First-principles data

Ga₄Co₅Tc [P4/mmm, #123] / r2SCAN / volume 12.0 Å³/atom
Bi₇Pd₁₂Ba₂ [P3̄, #147] / r2SCAN+rVV10 / volume 21.8 Å³/atom
PtIn16Nb15O48 [R3] / r2SCAN+rVV10 / volume 16.3 Å³/atom
Sr₂LiGe₃ [Fmmm, #69] / r2SCAN / volume 25.0 Å³/atom
V₂N [P4₂/mnm, #136] / r2SCAN / volume 10.6 Å³/atom
ScLiSi₂O₆ pyroxene [C2/c, #15] / r2SCAN / volume 11.0 Å³/atom; vs lab value: volume 11.02 Å³/atom (diffraction)
Zr₆AlN₄ [Cmcm, #63] / r2SCAN / volume 14.4 Å³/atom
Fe₄GeAs₃ [Pm, #6] / r2SCAN / volume 13.9 Å³/atom